Simulation summary

cubic intermetallic Fe$_{5}$Co$_{3}$ (Im$\bar{3}$m, No. 229) by revTPSS -> magnetization M 2.33 μ_B/atom
tetragonal magnesium cadmium zinc oxide (MgCdZn$_{2}$O$_{4}$) (P4/mmm, No. 123) by LDA -> lattice parameter along the a axis 3.083 Å, c-axis length 8.663 Å, density ρ 6.686 g/cm^3, average nearest-neighbor distance ⟨d$_{NN}$⟩ 2.079 Å
hexagonal rubidium magnesium manganese fluoride (RbMg$_{3}$MnF$_{9}$) (P$\bar{6}$c2, No. 188) by r²SCAN -> magnetization M 0.36 μ_B/atom
wurtzite AlSb (P63mc), +3% shear strain between [11-20] and [0001] by PBE -> average nearest-neighbor distance ⟨d$_{NN}$⟩ 2.688 Å, shortest Al–neighbor distance in the first coordination shell 2.688 Å, largest Al–ligand distance in the first coordination shell 2.706 Å
trigonal Hg$_{6}$SSe$_{5}$ (P3m1, No. 156) by PET-MAD-S 1.6 (machine-learned potential) -> ΔH$_{f}$ -0.25 eV/atom
orthorhombic ordered Zr$_{0.25}$Ti$_{0.75}$O$_{2}$ (Cmmm, No. 65) by MACE-MPA-0 (machine-learned potential) -> ΔH$_{f}$ -3.23 eV/atom
TiSSe, sheet, +1.2% uniaxial strain in its plane, at right angles to a shortest lattice vector by PBEsol -> lateral strain ε$_{lat}$ (in-plane) -0.259 %
Bi2ScIn3N6 (C2) by HSE06 -> calculated band gap 1.06 eV
hexagonal lithium copper silicide (LiCuSi) (P$\bar{6}$2m, No. 189) by PBEsol -> mean atomic volume 13.7 Å³/atom
Co4Fe8Dy (I4/mmm) by PBE -> lattice parameter along the a axis 8.395 Å, c-axis length 4.660 Å
In8Se5S3 (P3m1) by HSE06@PBE -> calculated band gap 1.08 eV
L21 MnNi$_{2}$Ge by MACE-MPA-0 (machine-learned potential) -> mean atomic volume 12.3 Å³/atom
α-WSi$_{2}$, ε_[001] = +1%, uniaxial by PBEsol -> average transverse strain -0.176 %
rhombohedral FeBiO$_{3}$ (R3c, No. 161), under biaxial strain of +3% in the (0001) plane by HSEsol -> calculated band gap 3.16 eV
monoclinic yttrium scandium nitride (YSc$_{4}$N$_{5}$) (C2/m, No. 12), (001) in-plane biaxial strain of +2%, no out-of-plane cell relaxation by r²SCAN -> average nearest-neighbor distance ⟨d$_{NN}$⟩ 2.252 Å, shortest N–neighbor distance in the first coordination shell 2.199 Å, largest N–ligand distance in the first coordination shell 2.397 Å
cubic Laves phase Zn$_{2}$Mg, starting from the Fd-3m phase by PET-OMAD-S (machine-learned potential) -> mean atomic volume 15.9 Å³/atom; vs observed: Zn2Mg (P63/mmc): volume = 16.23 Å³/atom (diffraction)
trigonal strontium cerium oxide (SrCeO$_{3}$) (P3m1, No. 156) by PBEsol -> mean atomic volume 15.0 Å³/atom
monoclinic titanium tantalum niobium carbide (TiTa$_{4}$NbC$_{6}$) (Cm, No. 8), ε_[010] = -3%, uniaxial by PET-OMAD-S (machine-learned potential) -> E$_{strained}$ − E$_{unstrained}$ 11.69 meV atom⁻¹, axial stress under uniaxial loading (tensile positive) -11.78 GPa
TiNbSi4 (F222), -0.8% uniaxial strain along [100] by SevenNet-l3i5 (machine-learned potential) -> mean atomic volume 14.4 Å³/atom
Ti2W2NiCu3 (I4mm) by vdW-DF -> average DOS within approximately ±0.2 eV of the Fermi level 1.133 states/eV per atom
monoclinic sodium silver chloride (NaAg$_{4}$Cl$_{5}$) (C2/m, No. 12) by PET-MAD-S 1.6 (machine-learned potential) -> lowest optical-branch frequency at the BZ center (negative for an imaginary mode) 33.95 cm^-1
tetragonal intermetallic ZrCd$_{3}$ (I4/mmm, No. 139) by PBE (remark: doubtful: it includes the strain energy of another functional's geometry) -> ΔH$_{f}$ -0.07 eV/atom
trigonal Al$_{2}$In$_{4}$PSb$_{5}$ (P3m1, No. 156) by SevenNet-0 (machine-learned potential) -> C44 12.62 GPa, VRH Poisson's ratio 0.366, theoretical Vickers hardness (H$_{v}$, empirical model) 1.886 GPa, speed of sound (longitudinal, polycrystalline) 3.464 km s⁻¹, transverse elastic wave velocity in the polycrystal 1.594 km s⁻¹, elastic Debye temperature θ$_{D}$ 167.6 K
Ti3ReS5Se3 (P3m1, #156), same cell size and shape as Mo3ReS5Se3 by PBE+D3(BJ) -> average DOS within approximately ±0.4 eV of the Fermi level 0.544 states/eV per atom, spin polarisation near the Fermi level 8.02 %, maximum local spin moment 0.326 μ_B
hexagonal InCd$_{3}$PAs$_{2}$ (P$\bar{6}$m2, No. 187) by PET-OMat-S (machine-learned potential) -> mean atomic volume 25.8 Å³/atom
Mo$_{2}$W$_{2}$S$_{7}$Se, 2D sheet, under an in-plane biaxial strain of +0.5% by HSE06 -> calculated band gap 2.15 eV
MnCdTe2 (R3m) by LDA (remark: not the ground state) -> magnetization M 1.25 μ_B/atom
gallium telluride (GaTe), 2D sheet by r²SCAN -> average nearest-neighbor distance ⟨d$_{NN}$⟩ 2.552 Å, geometric thickness (center to center of the outermost atoms) 4.948 Å, lattice parameter along the a axis 4.080 Å, mean bond length between the Te site and its 3 nearest neighbours 2.670 Å
cubic intermetallic MgPt (Pm$\bar{3}$m, No. 221) by r²SCAN -> mean atomic volume 15.4 Å³/atom
tetragonal potassium lithium selenide (KLiSe) (P4/nmm, No. 129), ε_[100] = -0.8%, uniaxial by PBEsol -> ε$_{s}$ 8.3
monoclinic Pb$_{3}$SnSe$_{2}$Te$_{2}$ (Pm, No. 6) by PBE0@PBE (remark: doubtful: the step to a band edge, which was taken from another method's bands, may not hold here) -> calculated minimum direct band gap 1.133 eV
monoclinic hafnium cobalt nickel silicide (HfCoNi$_{2}$Si$_{4}$) (Pm, No. 6) by PBEsol -> shortest Co–neighbor distance in the first coordination shell 2.193 Å, largest Co–ligand distance in the first coordination shell 2.467 Å